First-principles data

At the DFT (PBEsol) level, klockmannite cupric selenide (biaxially strained by +1.5% in the (0001) plane) shows a theoretical band gap of 0.00 eV.
At the DFT-LDA level, Mo4SSe7 (Cm) (-1.6% uniaxial strain along [010]) (remark: doubtful) shows a mean electron mass of 0.51 electron masses.
At the HSE06@PBE level, Ga4Al3As7 (Cm) (Cm order with 43% unlike pairs) shows a theoretical smallest direct gap of 1.811 eV.
At the PBE+D3 level, InAl5 (P2/m) shows a theoretical band gap of 0.00 eV.
According to DFT (PBE), MoCo (P-6m2) (keeping the MoRu lattice) has a net moment of 0.46 μB per atom.
According to PBE+U, InMnHfF7 (Cmcm) has a volume of 15.6 Å³ per atom.
According to DFT (PBEsol), tetragonal PbTiO3 (P4mm) (+1.5% uniaxial strain along [110]) has a volume of 12.5 Å³ per atom. As measured, unstrained PbTiO3 (P4mm) has a volume of 12.68 Å³/atom (298 K, diffraction).
At the PBEsol0 level, NaLiNb2O6 (R3) shows a theoretical smallest direct gap of 5.301 eV.
At the PET-OMAD-S (machine-learned potential) level, SnGe (P6_3mc) (biaxially strained by -1.2% in the (11-20) plane) shows an energy relative to the unstrained cell of 2.355 meV/atom and a mean in-plane stress, positive in tension of -1.086 GPa.
According to PBE+D3(BJ), HfSSe (P-3m1) has a shear modulus (Hill average) of 26.84 GPa, a Young's modulus (Hill average) of 64.83 GPa, an elastic constant C11 of 126.9 GPa, an elastic constant C12 of 22.67 GPa and an elastic constant C13 of 8.80 GPa.
At the DFT (PBE) level, Ba2TiSnO6 (Fm-3m) (biaxially strained by +0.75% in the (110) plane) shows a volume of 13.9 Å³ per atom.
At the PET-OMAD-S (machine-learned potential) level, CaZn2N2 (P-3m1) shows a volume of 12.1 Å³ per atom.
According to GFN1-xTB (tight binding), titanium(IV) oxide(B) (C2/m) (remark: doubtful) has a mean electron mass of 2.45 electron masses. When TiO2 (anatase, I41/amd) is measured, the electron mass is 1 m_e (single crystal).
According to DFT (PBEsol), Nb2TiVS8 (Cm) has an energy of formation of -0.93 eV per atom.
According to MACE-MPA-0 (machine-learned potential), Sc3Ga2N5 (I4/mmm) has an energy of formation of -1.16 eV per atom.
At the DFT (PBE) level, Ru4IrNi3 (Fmm2) (remark: doubtful: it includes the strain energy of another functional's geometry) shows an energy of formation of 0.12 eV per atom.
According to DFT (PBEsol), Ba3TaTi2O9 (Cmmm) (ε_[001] = +1%, uniaxial) has a volume of 13.0 Å³ per atom.
At the r2SCAN+rVV10 level, CoSbO4 (I-4m2) shows a density of states within about 0.2 eV of the Fermi level of 0.203 states/eV per atom and a spin polarisation near the Fermi level of 15.23 %.
According to PET-OMat-S (machine-learned potential), AuAgPd2In2 (P-6m2) has a volume of 18.3 Å³ per atom.
At the SevenNet-l3i5 (machine-learned potential) level, RuPd2Ni3Si3 (Amm2) shows a lowest optical phonon at the zone centre (negative if imaginary) of 94.18 cm⁻¹.
At the PBEsol+D3(BJ) level, B6O (R-3m) (+1.6% uniaxial strain along [1-100]) shows a mean electron mass of 0.34 electron masses.
According to rVV10, α-germanium(II) sulfide has a lattice constant a of 10.82 Å, a lattice constant b of 3.727 Å, a lattice constant c of 4.408 Å, a density of 3.910 g/cm³, a mean distance to the nearest neighbour of 2.488 Å and a shortest distance from Ge to another atom of 2.488 Å. As measured, it has a = 10.494, b = 3.642, c = 4.305 Å (orthorhombic layered, single crystal, 300 K, single-crystal XRD, on the paper's own axes) and a density of 4.2 g/cm³ (orthorhombic, B16 type).
At the HSE06@PBE level, SnGeSeTe (Pmn2_1) (ε_[100] = +1.5%, uniaxial) shows a theoretical smallest direct gap of 0.846 eV.
According to Stillinger-Weber (force field), Cd3HgS2Se2 (Pmm2) has a volume of 26.3 Å³ per atom.
At the DFT-LDA level, Cu2AlGaO4 (P-3m1) (remark: doubtful) shows a hole mass (harmonic mean over directions) of 3.624 m_e.
According to PBE+D3(BJ), WSTe (Cm) (ε_[100] = -2.4%, uniaxial) has a longest distance from S to its first shell of neighbours of 2.441 Å and a mean transverse strain of 0.244 %.
According to rev-vdW-DF2, AgInClBr (Amm2) (ε_[100] = -1.5%, uniaxial) has a hole mass (harmonic mean over directions) of 0.782 m_e.
At the DFT (PBE) level, HfTiRu2O8 (P2/m) (+2.4% [100] uniaxial strain, lateral dimensions fixed) shows an energy relative to the unstrained cell of 5.225 meV/atom and a uniaxial stress, positive in tension of 6.064 GPa.
According to DFT (PBEsol), In5N2P3 (Imm2) (ε_[100] = -0.75%, uniaxial) has an energy relative to the unstrained cell of 0.409 meV/atom and a uniaxial stress, positive in tension of -0.775 GPa.
At the DFT (PBEsol) level, anhydrous cadmium sulfate (Cmcm) shows a volume of 12.2 Å³ per atom. When CdSO4 (Pmn21) is measured, the volume is 12.12 Å³/atom (diffraction).
At the DFT (PBE) level, Nb5MoC3B3 (P3m1) shows a density of states within about 0.4 eV of the Fermi level of 0.445 states/eV per atom.
At the r2SCAN+D3(BJ) level, Ga4Te3Se (P-6m2) shows an energy of formation of -0.46 eV per atom.